{"formula": "BaLaCuTe3", "sg": "Cmcm", "case": "(010) surface", "xc": "r2SCAN", "surface energy per unit area [J m-2]": 0.4}
{"formula": "NaZnP", "sg": "P4/nmm", "xc": "r2SCAN", "enthalpy of formation [eV per atom]": -0.5}
{"formula": "Ba8Pt7HfTe8O48", "sg": "P312", "xc": "r2SCANh", "calculated bandgap energy [eV]": 3.6}
{"formula": "MoAl2", "sg": "Cmcm", "xc": "r2SCAN", "shear modulus [GPa]": 109, "elastic modulus [GPa]": 266}
{"formula": "ordered Ta0.5Nb1.5Ni", "sg": "Fmm2", "xc": "r2SCAN", "shear modulus [GPa]": 73, "elastic modulus [GPa]": 197}
{"formula": "Lu11Y12HfO26(O2)11", "sg": "P1", "case": "(010) surface", "xc": "r2SCAN", "surface energy per unit area [J m-2]": 1.2}
{"formula": "SrPdIn2", "sg": "Cmcm", "xc": "r2SCAN+rVV10", "elongation of the equilibrium crystal shape": 1, "ECS flatness": 1.18, "fractional area of the dominant set of symmetry-equivalent faces on the Wulff polyhedron [%]": 30, "average surface energy of the equilibrium crystal shape [J m-2]": 0.952, "5 nm particle formation energy [eV per atom]": -0.518, "equilibrium crystal shape (ECS) sphericity Ψ": 0.95}
{"formula": "Ca2Hf3O8", "sg": "C2/m", "case": "Zn interstitial (Zn_i)", "xc": "r2SCAN, against HSE06's band edges", "donor level below the CBM [eV]": 1.61, "acceptor ionisation energy (E_A − E_V) [eV]": 5.19, "energy separation between the deepest defect level and the nearest band edge [eV]": 1.61}
{"formula": "MgTi12Ni4Al8C4", "sg": "F-43m", "case": "spin polarization neglected", "xc": "r2SCAN", "V/N [Å³/atom]": 13}
{"formula": "Pr3OsO7", "sg": "Cmcm", "xc": "HSE06", "remark": "4f levels left out", "calculated bandgap energy [eV]": 2.5}
{"formula": "Sc11Ge10", "sg": "I4/mmm", "xc": "r2SCAN", "V/N [Å³/atom]": 19}
{"formula": "barium thiocyanate (Ba(SCN)2)", "sg": "C2/c", "xc": "HSEsol", "V/N [Å³/atom]": 21, "lab value": "volume = 21.29 Å³/atom (diffraction)"}
{"formula": "ZrNi4Sn", "sg": "F-43m", "xc": "r2SCAN", "mass density [g/cm3]": 9.11, "energy above the lowest-energy combination of other phases [meV/atom]": 28, "cohesion energy [eV per atom]": 4.93, "density of states at the Fermi level [per eV per atom]": 0.82}
{"formula": "Ca5Pb2HgBr16", "sg": "Cm", "xc": "HSEsol", "calculated bandgap energy [eV]": 3.1}
{"formula": "Ti3AlO", "sg": "Cmcm", "xc": "r2SCAN", "magnetic moment [Bohr magnetons per atom]": 0.0}
{"formula": "Mg31VO32", "sg": "Pm-3m", "xc": "r2SCAN0", "V/N [Å³/atom]": 9}